Computed values

compound & space group & case & lab value & functional & remark & result \\
\hline
In4BaSi3 & P4/mmm & uniaxial [100] strain of +2.4%, laterally clamped & - & GGA-PBE & - & electronic DOS in a window of about ±0.2 eV centered on the Fermi energy 0.488 states/eV per atom; strain energy per atom 2.346 meV atom⁻¹; σ_uniaxial (tensile > 0) 1.106 GPa \\
W2VGe3Si3 & Cm & - & - & PET-MAD-S 1.6 (machine-learned potential) & without LO-TO splitting & top zone-centre optical mode 418 cm^-1 \\
hexagonal close-packed Zn & - & +2.25% biaxial strain parallel to (11-20) & unstrained Zn (P63/mmc): volume 15.21 Å³/atom (diffraction) & GGA-PBEsol & - & mean atomic volume 14.6 Å³/atom \\
Hf2IrAgSn2 & R3m & -1.6% uniaxial strain along [1-100] & - & PET-OMat-S+D3(BJ) (machine-learned potential) & - & strain energy per atom 2.532 meV atom⁻¹; σ_uniaxial (tensile > 0) -2.372 GPa \\
GaS & - & sheet & - & PET-OMat-S (machine-learned potential) & - & lowest optical phonon frequency at Γ (imaginary shown as negative) 68.15 cm^-1 \\
NbYSe2Te2 & P-6m2 & - & - & r2SCAN+SOC & doubtful: it includes the strain energy of another functional's geometry & heat of formation -0.91 eV/atom \\
VNa3P2 & Ibam & - & - & GGA-PBE & - & maximum atom-resolved spin moment 0.180 μ_B \\
PtSeTe & P3m1 & - & - & rVV10 & - & mean atomic volume 23.9 Å³/atom \\
NbSi & Cmmm & - & - & WC & - & electronic DOS in a window of about ±0.2 eV centered on the Fermi energy 0.519 states/eV per atom; Fermi-surface average of v_F 7.294 10⁵ m/s \\
Li3ScAs2Mo2O14 & P-1 & - & - & DFT-LDA & doubtful: it includes the strain energy of another functional's geometry & heat of formation -2.26 eV/atom \\
NiCoFe2 & Fm-3m & 12 GPa & - & GGA-PBEsol & - & unit-cell parameter a 5.528 Å; ρ_calc 9.016 g/cm³; average nearest-neighbor distance 2.394 Å; minimum first-shell coordination distance d_min of Fe 2.394 Å; longest Fe bond length in the first coordination shell 2.394 Å; relative volume change -4.984 % \\
GaAs & - & -2% biaxial strain parallel to (001) & unstrained GaAs (zincblende, F-43m): hole mass 0.47 m_e (300 K) & GGA-PBE & doubtful: the gap is so narrow that the bands may be inverted & hole eff. mass (directional harmonic avg.) 0.041 m₀ \\
β-Mo2HfO8 & C2/c & - & - & HSE06@PBE & - & calculated minimum direct band gap 4.723 eV \\
GaIn2S3 & - & sheet & - & HSE06@PBE & - & calculated electronic band gap 2.84 eV \\
WGeSi & I4mm & +1.5% biaxial strain parallel to (001) & - & revPBE & - & electronic DOS in a window of about ±0.2 eV centered on the Fermi energy 0.163 states/eV per atom; Fermi-surface average of v_F 4.573 10⁵ m/s; strain energy per atom 8.492 meV atom⁻¹; average in-plane normal stress (+ tensile, − compressive) 6.053 GPa \\
ordered Cd0.5Hg0.5Te & P3m1 & (0001)-plane biaxial strain: +1.5%, cell clamped out of plane & - & PET-MAD-S 1.6+D3(BJ) (machine-learned potential) & - & lowest optical phonon frequency at Γ (imaginary shown as negative) 25.84 cm^-1 \\